Simulation summary

[r2SCAN+D4] AlGeSe (space group R-3m, no. 166): density = 4.07 g/cm^3, formation energy ΔEcp relative to the most competing phases = 12 meV atom⁻¹
[DFT-r2SCAN] Cr3Si4 (space group I4/mmm, no. 139): 300 K resistivity of 8-nm-wide square nanowires from r2SCAN, corrected for spin-orbit interaction where applicable = 46.4 μΩ cm, r2SCAN Drude scattering time τ of electrons at 300 K, including any SOC correction = 28.9 fs, ρph(77 K) from Ziman's formula (r2SCAN, with any SOC correction) = 1.83 μΩ cm, ħω_p (r2SCAN, incl. any SOC correction) = 2.33 eV, temperature coefficient of the phonon-limited resistivity at 300 K (r2SCAN, with any spin-orbit correction) = 0.440 % per K, ratio of the resistivity along the least conductive direction to that along the most conductive = 2.69
[r2SCAN+rVV10] AgSb3 (space group R-3m, no. 166): magnetic moment = 0.0 μ_B/atom
[DFT-r2SCAN] W2ReB6 (space group Cmcm, no. 63): bulk elastic modulus = 333 GPa
[DFT-PBEsol] ordered Cd0.5Zn0.5Sb (space group P2_1/c, no. 14), temperature: 300: lattice thermal conductivity κl parallel to c at T = 300 K from Boltzmann transport calculations with the PBEsol functional = 0.93 W/mK
[DFT-r2SCAN] NiPd3O8 (space group C2/m, no. 12), (31-1) slab, spin-paired calculation: γ_surf = 1.6 J m-2
[PBEsol with the coupling to phonons] TaMo2S6 (space group P6_3/mcm, no. 193): electronic specific heat coefficient γ = 11.24 mJ/(mol K²)
[DFT-HSE06] K2B2S5 (space group Pnma, no. 62): calculated VBM–CBM gap = 4.0 eV
[DFT-r2SCAN] Ti5ZnB8 (space group P-6m2), (0001) surface: γ_surf = 1.9 J m-2
[DFT-r2SCAN] ordered In0.2Ga0.8N (space group I-4m2, no. 119), temperature: 300: lattice thermal conductivity along the c axis at 300 K (BTE, r2SCAN) = 57.20 W/mK [measured: In0.2Ga0.8N (alloy, P63mc): thermal conductivity = 4.7 W/(m K) (film, doped, 125 nm, along c, 295 K, time-domain thermoreflectance)]
[Boltzmann equation in r2SCAN] YBiO3 (space group R3c): wave-like tunneling fraction of the lattice thermal conductivity at 300 K from the Boltzmann transport equation with r2SCAN = 11.17 %, κph anisotropy ratio (max/min, 300 K, r2SCAN-BTE) = 1.02, lattice thermal conductivity along the least conductive direction at 300 K (BTE, r2SCAN) = 3.36 W/mK, mean fractional phonon linewidth at T = 300 K from r²SCAN Boltzmann transport calculations = 4.06 %, orientationally averaged κ_lat at 300 K from r2SCAN = 3.39 W/mK
[Boltzmann equation in PET-OMat, on a structure that the potential relaxed and DFT didn't] Li3Hf2Zr2Ni4In3Pb (space group R3m, no. 160), temperature: 300: mean lattice thermal conductivity κL at 300 K (BTE, machine learning potential) = 4.85 W/mK, highest principal lattice thermal conductivity at 300 K from the Peierls–Boltzmann equation with a machine-learned force field = 5.19 W/mK, lowest directional lattice thermal conductivity at 300 K from the Boltzmann transport equation with a machine-learning interatomic potential = 4.17 W/mK, ratio of maximum to minimum directional lattice thermal conductivity at 300 K from the Boltzmann transport equation with a machine learning interatomic potential = 1.24, average lattice thermal conductivity without isotope scattering at 300 K from the Boltzmann transport equation with a machine-learned interatomic potential = 4.96 W/mK, average phonon linewidth-to-frequency ratio at 300 K from the Boltzmann transport equation with a machine-learned interatomic potential = 0.72 %
[Meep, on r2SCAN with the gap of HSE06] MoSi2N4 (space group P6_3/mmc, no. 194): wire-grid polarisation extinction ratio for 193 nm light = 37.2 dB, pass-axis transmittance of the wire grid at 193 nm = 18 %
[r2SCAN+rVV10] Sn3Te2Se (space group P3m1, no. 156), (11-20) slab: γ_surf = 0.4 J m-2
[DFT-r2SCAN] Ba2ZnP2 (space group Ibam): bulk elastic modulus = 44 GPa
[strained cells' levels (r2SCAN, without spin-orbit coupling)] GaGeAsTe (space group R3m, no. 160), temperature: 300, bands: hse06, carriers: electrons, doping: 19: electron DP constant = 3.3 eV
[DFT-r2SCAN] ordered Ge0.125Si0.875C (space group Pmm2, no. 25): electronic part of the relative permittivity at the r²SCAN level = 6.65
[DFT-r2SCAN] BaFe3PtSb12 (space group R-3, no. 148), (13-41) slab, spin-paired calculation (remark: may be polar): γ_surf = 1.0 J m-2
[DFT-HSE06] Ag2ZnPtO4 (space group P2/c): mean atomic volume = 13 Å³ per atom
[DFT-HSE06] Si2ON2 (disilicon dinitride oxide) (space group Aea2, no. 41), temperature: 300: lattice thermal conductivity (LTC) along the highest-LTC direction, HSE06-BTE, 300 K = 81.95 W/mK, HSE06-BTE average κ_lat at 300 K with no isotope scattering = 73.49 W/mK, four-phonon scattering fraction for heat-carrying phonons at 300 K (BTE, HSE06) = 7.1 %, thermal-conductivity-weighted median phonon mean free path at 300 K from HSE06 BTE calculations = 360.1 nm, BTE-calculated a-axis lattice thermal conductivity κL at T = 300 K at the HSE06 level = 74.96 W/mK, HSE06-BTE κl ∥ b at 300 K = 61.20 W/mK
[DFT-r2SCAN] Co4Si7P (space group P-43m): bulk elastic modulus = 198 GPa
[DFT-r2SCAN] MgO (magnesium monoxide) (space group F-43m, no. 216): enthalpy of formation = -2.8 eV/atom [measured: MgO (Fm-3m): formation enthalpy = -601.6 kJ/mol]
[DFT-r2SCAN] Li4Bi2O (space group I4/mmm, no. 139): spectral width of the transparent region above the lowest plasmon frequency = 0.00 eV, width of the hyperbolic energy window = 2.34 eV, C*ab = 5, lightness in CIE L*a*b* colour space = 89, redness (a*) = -3, CIE 1976 colour parameter b* = 5
[DFT-HSE06] Cs2ZnSF2 (space group Pnma, no. 62): mean atomic volume = 26 Å³ per atom